formula  symmetry  case  functional  remark  result  experimental value
tetragonal Tl2CsScF6  No. 87  at 2 GPa  r2SCAN  -  volumetric change -4.788 %  -
orthorhombic TiFe3Co2  No. 65  -  PBE  doubtful  longest center-to-vertex distance in the Co coordination polyhedron 2.951 Å  -
tetragonal Li2ZnCdP2  No. 115  +2% uniaxial strain along [100], other dimensions held  PBE  -  total energy per atom referenced to zero strain 2.321 meV/atom; uniaxial stress σ (positive in tension) 2.188 GPa  -
2H-copper indium oxide  No. 194  -  PBE+D3  -  mean atomic volume 14 Å³ per atom  CuInO2 (R-3m): volume 13.60 Å³/atom (diffraction)